{"formula": "orthorhombic NbZrCN", "sg": "Pmma", "xc": "LAK", "volume [Å³ per atom]": 12.1}
{"formula": "rhombohedral Al₃Pd₄Hf", "sg": "R3̄m", "xc": "DFT-r2SCAN", "volume [Å³ per atom]": 15.3}
{"formula": "tetragonal CuBaPO₄", "sg": "I4̄", "xc": "DFT-r2SCAN", "volume [Å³ per atom]": 16.5}
{"formula": "CuPtNi2Al2", "sg": "Amm2", "xc": "PET-OMat-S (machine-learned potential)", "volume [Å³ per atom]": 12.8}
{"formula": "orthorhombic Sr₃SiSe", "sg": "Imma", "xc": "DFT-PBEsol", "volume [Å³ per atom]": 35.8}
{"formula": "tetragonal CuCo₂Hf₂", "sg": "P4/mbm", "xc": "DFT-HSE06", "remark": "doubtful: it relaxed to a cell whose proportions differ from the given one's by over 8%", "volume [Å³ per atom]": 15.2}
{"formula": "orthorhombic Sn₃SiC", "sg": "Ima2", "case": "2 GPa", "xc": "PET-OMat-S (machine-learned potential)", "volume [Å³ per atom]": 20.5}
{"formula": "corundum-type Ta₂Mg₄O₉", "xc": "MACE-MPA-0 (machine-learned potential)", "volume [Å³ per atom]": 11.2, "observed": "volume 10.82 Å³/atom (diffraction)"}
{"formula": "monoclinic MoCr₂WTi₂", "sg": "C2/m", "xc": "DFT-PBEsol", "volume [Å³ per atom]": 14.8}
{"formula": "Mg2CdZnO4", "sg": "P3m1", "case": "+1.2% biaxial strain in the (0001) plane", "xc": "PET-MAD-S 1.6 (machine-learned potential)", "volume [Å³ per atom]": 13.0}
{"formula": "PbSe", "sg": "P63mc", "xc": "r2SCAN+rVV10", "volume [Å³ per atom]": 32.0, "observed": "PbSe (Fm-3m): volume 28.67 Å³/atom (298 K, diffraction)"}
{"formula": "ε-iron monosilicide", "xc": "DFT-PBEsol", "volume [Å³ per atom]": 10.7}
{"formula": "In2Al7", "sg": "P-31m", "xc": "DFT-PBEsol", "volume [Å³ per atom]": 18.4}
{"formula": "rhombohedral AlLa₃O₆", "sg": "R3̄", "case": "9 GPa", "xc": "DFT-PBEsol", "volume [Å³ per atom]": 13.1}
{"formula": "rhombohedral lanthanum yttrium oxide", "sg": "R3̄", "case": "9 GPa", "xc": "AM05", "volume [Å³ per atom]": 14.7}
{"formula": "ZnTiCl6", "sg": "R-3", "xc": "DFT-PBEsol", "volume [Å³ per atom]": 21.2}
{"formula": "CaAg2TiSSe3", "sg": "P1", "xc": "DFT-PBEsol", "volume [Å³ per atom]": 23.9}
{"formula": "Cd2SnGeP2Bi2", "sg": "C2", "xc": "vdW-DF-C09", "volume [Å³ per atom]": 29.5}
{"formula": "Zn2Cd2S2SeTe", "sg": "Amm2", "xc": "DFT-r2SCAN", "volume [Å³ per atom]": 25.4}
{"formula": "Au12Zn3Sn", "sg": "P4/mmm", "xc": "PET-OMAD-S (machine-learned potential)", "volume [Å³ per atom]": 16.7}
{"formula": "monoclinic CdMgCl₂", "sg": "C2/m", "xc": "r2SCAN+rVV10", "volume [Å³ per atom]": 25.2}
{"formula": "orthorhombic GaInO₃", "sg": "Cmc2₁", "case": "biaxially strained by -1% in the (010) plane", "xc": "rev-vdW-DF2", "volume [Å³ per atom]": 12.6, "observed": "unstrained GaInO3 (P63/mmc): volume 11.42 Å³/atom (diffraction)"}
{"formula": "FeNi9Cu2", "sg": "P4/mmm", "xc": "DFT-r2SCAN", "volume [Å³ per atom]": 10.8}
{"formula": "rhombohedral GaMn₂VO₆", "sg": "R3", "xc": "DFT-PBEsol", "volume [Å³ per atom]": 10.0}
{"formula": "triclinic C₁₆H₁₂N₈Se₂", "sg": "P1̄", "case": "4.5 GPa", "xc": "PET-MAD-S 1.6+D3(BJ) (machine-learned potential)", "volume [Å³ per atom]": 8.7}
{"formula": "Zn4SSePo2", "sg": "I-42m", "xc": "DFT-PBEsol", "volume [Å³ per atom]": 25.5}
{"formula": "orthorhombic K₆O₂ClBr", "sg": "Cmmm", "xc": "DFT-r2SCAN", "volume [Å³ per atom]": 27.4}
{"formula": "rhombohedral Au₂Ta₂C", "sg": "R3̄m", "xc": "DFT-r2SCAN", "volume [Å³ per atom]": 15.4}
{"formula": "trigonal RhSeBr", "sg": "P3m1", "xc": "BEEF-vdW", "volume [Å³ per atom]": 24.9}
{"formula": "orthorhombic Zn₆NbZr", "sg": "Amm2", "xc": "DFT-r2SCAN", "volume [Å³ per atom]": 15.6}
{"formula": "tetragonal AuPd₂Pt", "sg": "P4/mmm", "xc": "HSE12s+SOC", "volume [Å³ per atom]": 15.5}
{"formula": "orthorhombic Ni₂Cr", "sg": "Pnma", "xc": "DFT-PBEsol", "volume [Å³ per atom]": 10.5}